According to PBE+D3(BJ), a 2D sheet of ZrHfN2I2 in R3m (1 layer) has an enthalpy of formation of -1.6 eV atom⁻¹.

At the DFT-PBE level, the (110) surface of L10 NiFe in P4/mmm (7.1 Å film) shows a nearest-neighbor distance averaged over all atoms of 2.473 Å, a film thickness measured between the outermost atomic centers of 5.314 Å and a shortest interatomic distance of 2.465 Å.

At the rVV10 level, a 2D sheet of SnSb2Te4 in R-3m (2 layers) shows a cleavage energy of 0.5 J m⁻².

At the MACE-MPA-0+D3(BJ) (machine-learned potential) level, a neutral native Zn interstitial (Zn_i) in ZnCdS2 in P3m1 (36-atom cell, from the pure elements) shows a ΔEf of 1.9 eV.

At the DFT-PBEsol level, the (11-20) face of AlGaN2 in P3m1 (7.9 Å film) shows a conduction band minimum below the vacuum level of 3.6 eV.

At the DFT-PBEsol level, a neutral missing As atom (v_As) (site 4 of 4) in Al4PAs3 in Cm (32-atom cell, from the pure elements) (remark: doubtful: it includes the strain energy of another functional's geometry) shows a ΔEf of 3.8 eV.

At the DFT-r2SCAN level, the (10-10) surface of wurtzite CdSe in P63mc (11.4 Å film) shows a nearest-neighbor distance averaged over all atoms of 2.602 Å, a film thickness measured between the outermost atomic centers of 9.252 Å and a shortest interatomic distance of 2.533 Å.

At the DFT (LDA) level, the (11-20) face of AlGaAsSb in P3m1 (6.3 Å film) shows a conduction band minimum below the vacuum level of 4.7 eV.

According to PET-OMAD-S+D3(BJ) (machine-learned potential), Ga5P2As3 in Imm2 has a compression modulus of 75 GPa.

According to DFT-PBE, a neutral missing Sb atom (v_Sb) in Cd2BaSb2 in P-3m1 (30-atom cell, from the pure elements) has a ΔEf of 2.0 eV.

When AlGaO3 (alloy, R-3c) is measured, the band gap is 6.45 eV (film, XPS energy-loss onset). According to PBE0@PBE, the (001) face of monoclinic AlGaO3 in C2/m (11.0 Å film) has a calculated band-gap energy of 4.2 eV.

According to DFT-PBEsol, NiPtGeSi in P21/m has a shortest interatomic distance of 2.341 Å.